optB88-vdW run on Ba4Zr2HfTiO12 (I4mm) finished: calculated largest energy gap near the Fermi level = 2.648 eV, calculated highest occupied to lowest unoccupied eigenvalue gap = 2.648 eV
DFT-r2SCAN run on tetragonal ordered LiBa₀.₅Sr₀.₅H₃ (P4/mmm, tetragonal), O at the H position (O_H) (site 3 of 3), 8.33% O-doped (remark: doubtful: the moment doesn't fit the electron count, so bands are partly filled on this k-mesh) finished: calculated largest energy gap near the Fermi level = 2.496 eV, calculated highest occupied to lowest unoccupied eigenvalue gap = 0.000 eV
DFT-r2SCAN run on alpha-CdP₂ (remark: doubtful: the k-points may have missed a band edge, or a crossing of bands) finished: calculated largest energy gap near the Fermi level = 1.751 eV, calculated highest occupied to lowest unoccupied eigenvalue gap = 1.751 eV [observed: CdP2 (P43212): band gap 2.02 eV (single crystal, 293 K)]
HSE06@PBE run on monoclinic ordered W₀.₅Mo₀.₅O₃ (Pm, monoclinic), neutral Mo-on-W antisite defect (Mo_W), 32-atom host supercell finished: calculated largest energy gap near the Fermi level = 2.958 eV, calculated highest occupied to lowest unoccupied eigenvalue gap = 2.958 eV
DFT-PBE run on 4H-SiC, P at the Si position (P_Si) (site 2 of 2), sublattice concentration 1/16 finished: calculated largest energy gap near the Fermi level = 1.920 eV, calculated highest occupied to lowest unoccupied eigenvalue gap = 0.000 eV [observed: undoped SiC (4H, P63mc): band gap 3.2 eV (scanning tunnelling spectroscopy)]
HSE06@PBE run on orthorhombic GaAl₂BN₄ (Aem2, orthorhombic), neutral B-on-Al antisite defect (B_Al) (site 1 of 2), 32-atom host supercell finished: calculated largest energy gap near the Fermi level = 4.269 eV, calculated highest occupied to lowest unoccupied eigenvalue gap = 4.269 eV
DFT-PBEsol run on Si finished: calculated largest energy gap near the Fermi level = 0.515 eV, calculated highest occupied to lowest unoccupied eigenvalue gap = 0.515 eV [observed: band gap 1.12 eV (diamond structure)]
HSEsol run on rhombohedral AlBN₂ (R3m, rhombohedral), neutral N vacancy defect (v_N) (site 1 of 4), 32-atom host supercell finished: calculated largest energy gap near the Fermi level = 2.190 eV, calculated highest occupied to lowest unoccupied eigenvalue gap = 0.259 eV, total spin magnetic moment of the cell = 0.997 μB, max. atomic spin moment ms = 0.112 μB
AM05 run on rhombohedral ordered CdS₀.₅Se₀.₅ (R3m, rhombohedral) finished: calculated largest energy gap near the Fermi level = 0.725 eV, calculated highest occupied to lowest unoccupied eigenvalue gap = 0.725 eV
DFT-PBE run on hexagonal Na₂LiSbO₄ (P6̄m2, hexagonal), neutral Li-on-Na antisite defect (Li_Na), -1% biaxial epitaxial strain on (0001) (ordered-phase indexing), 32-atom simulation cell finished: calculated largest energy gap near the Fermi level = 0.317 eV, calculated highest occupied to lowest unoccupied eigenvalue gap = 0.000 eV
DFT-PBEsol run on rhombohedral Cu₃TeS₃Cl (R3m, rhombohedral), neutral Cu vacancy defect (v_Cu), 32-atom host supercell finished: calculated largest energy gap near the Fermi level = 0.854 eV, calculated highest occupied to lowest unoccupied eigenvalue gap = 0.000 eV
PBE0 run on trigonal MnSe (P3̄m1, trigonal) finished: calculated largest energy gap near the Fermi level = 2.307 eV, calculated highest occupied to lowest unoccupied eigenvalue gap = 2.307 eV, max. atomic spin moment ms = 4.346 μB [observed: MnSe (NaCl type, Fm-3m): band gap 2.5 eV]
DFT-HSE06 run on trigonal ordered Zn₀.₅Cd₀.₅Se₀.₇₅Te₀.₂₅ (P3m1, trigonal), neutral Cd vacancy defect (v_Cd) (next to 4 Se), 32-atom host supercell (remark: doubtful: the moment doesn't fit the electron count, so bands are partly filled on this k-mesh) finished: calculated largest energy gap near the Fermi level = 1.557 eV, calculated highest occupied to lowest unoccupied eigenvalue gap = 0.000 eV, total spin magnetic moment of the cell = 1 μB, max. atomic spin moment ms = 0.220 μB
DFT (LDA) run on rhombohedral AgInPt₃O₈ (R3m, rhombohedral) finished: calculated largest energy gap near the Fermi level = 0.664 eV, calculated highest occupied to lowest unoccupied eigenvalue gap = 0.664 eV
PBE0@PBE run on monoclinic Mg₅Zn₂O₇ (C2/m, monoclinic), neutral O vacancy defect (v_O) (next to 3 Mg and 3 Zn), 56-atom host supercell finished: calculated largest energy gap near the Fermi level = 4.072 eV, calculated highest occupied to lowest unoccupied eigenvalue gap = 4.072 eV
DFT-HSE06 run on trigonal TiSn₃S₄Se₄ (P3m1, trigonal), neutral Se vacancy defect (v_Se) (site 3 of 4), 36-atom host supercell finished: calculated largest energy gap near the Fermi level = 0.678 eV, calculated highest occupied to lowest unoccupied eigenvalue gap = 0.678 eV
HSE06@PBE run on rhombohedral ordered LiTa₀.₅Nb₀.₅O₃ (R3, rhombohedral), N at the O position (N_O) (site 1 of 2), sublattice concentration 1/24 finished: calculated largest energy gap near the Fermi level = 2.837 eV, calculated highest occupied to lowest unoccupied eigenvalue gap = 2.347 eV, total spin magnetic moment of the cell = 1 μB, max. atomic spin moment ms = 0.259 μB
HSEsol run on trigonal ordered Ga₀.₅Al₀.₅N (P3m1, trigonal) finished: calculated largest energy gap near the Fermi level = 4.089 eV, calculated highest occupied to lowest unoccupied eigenvalue gap = 4.089 eV
DFT-PBE run on orthorhombic ordered BaZr₀.₅Ti₀.₅O₃ (Pmm2, orthorhombic) finished: calculated largest energy gap near the Fermi level = 2.340 eV, calculated highest occupied to lowest unoccupied eigenvalue gap = 2.340 eV [observed: BaZr0.5Ti0.5O3 (alloy, Pm-3m): band gap 3.3 eV (diffuse reflectance)]
SCAN run on WMoSe2Te2 (P3m1), V substituting for W, 1 in 4 finished: calculated largest energy gap near the Fermi level = 0.351 eV, calculated highest occupied to lowest unoccupied eigenvalue gap = 0.000 eV
DFT-PBE run on rhombohedral ordered CdS₀.₂₅Se₀.₇₅ (R3m, rhombohedral), Au at the Cd position (Au_Cd) (site 3 of 4), 6.25% Au-doped (remark: doubtful: the moment doesn't fit the electron count, so bands are partly filled on this k-mesh) finished: calculated largest energy gap near the Fermi level = 0.262 eV, calculated highest occupied to lowest unoccupied eigenvalue gap = 0.000 eV
DFT-PBE run on monoclinic ordered Ga₀.₅Al₁.₅NP (Pm, monoclinic), Sb at the P position (Sb_P) (next to 2 Al and 2 Ga), sublattice concentration 1/8 finished: calculated largest energy gap near the Fermi level = 0.207 eV, calculated highest occupied to lowest unoccupied eigenvalue gap = 0.207 eV
DFT-HSE06 run on orthorhombic ordered Hf₀.₂₅Ti₀.₇₅O₂ (C222, orthorhombic) finished: calculated largest energy gap near the Fermi level = 3.831 eV, calculated highest occupied to lowest unoccupied eigenvalue gap = 3.831 eV
DFT-HSE06 run on double perovskite Sr₂ZnMoO₆ (I4/m, tetragonal), neutral Sr vacancy defect (v_Sr), 30-atom host supercell finished: calculated largest energy gap near the Fermi level = 2.352 eV, calculated highest occupied to lowest unoccupied eigenvalue gap = 0.942 eV, total spin magnetic moment of the cell = 2 μB, max. atomic spin moment ms = 0.669 μB [observed: undoped Sr2ZnMoO6 (I4/m): band gap 2.7 eV (powder, diffuse reflectance)]